With r²SCAN+D3(BJ), we obtain for Mo2Re2SSe7 [P3m1] (under 6 GPa pressure) a volumetric strain of -8.983 %.

Calculations on tetragonal O3PbTi [P4mm] with HSEsol yield a computed band gap of 2.83 eV.

With PET-OMat-S (machine-learned potential), we obtain for AgCoCu4Sn2 [R3m] a heat of formation of 0.10 eV/atom.

With PET-OMat-S (machine-learned potential), we obtain for Al2Cd [P-3m1] (remark: without LO-TO splitting) a maximum zone-center phonon frequency (no LO-TO splitting) of 228 cm^-1.

With SCAN, we obtain for MgO4Zn3 [Amm2] (under biaxial strain of -2.4% in the (010) plane) an effective mass of electrons of 0.26 mₑ.

With PBEsol, we obtain for hexagonal NiTe an average band velocity magnitude at EF of 4.992 10⁵ m/s.

With PBEsol, we obtain for K3ClI2 [P-3m1] a θD from the mean sound velocity of 153.2 K.

Calculations on MnPSe3 [C2/m] (keeping the MnPTe3 lattice) with rev-vdW-DF2 yield a computed Eg^dir of 0.306 eV. When unstrained MnPSe3 (R-3) is measured, the band gap is 2.5 eV.

Calculations on O6Si2Sn [C2] with HSE06@PBE yield a computed band gap of 5.28 eV.

Calculations on AuF4Sc [Cmmm] with LDA (remark: doubtful) yield a directional harmonic mean hole mass ⟨1/mh*⟩⁻¹ of 2.132 mₑ.

Calculations on AlAs2Ga [P3m1] (under biaxial strain of +1.5% in the (0001) plane) with PBEsol yield a computed Eg^dir of 0.646 eV.

With PBEsol, we obtain for Ga4PAs2Sb [R3m] a length of lattice vector a of 4.045 Å, a c-axis length of 39.69 Å, a crystallographic density Dx of 5.151 g/cm3, an average nearest-neighbour interatomic distance of 2.440 Å, a shortest center-to-vertex distance in the P coordination polyhedron of 2.345 Å and a longest P bond length in the first coordination shell of 2.438 Å.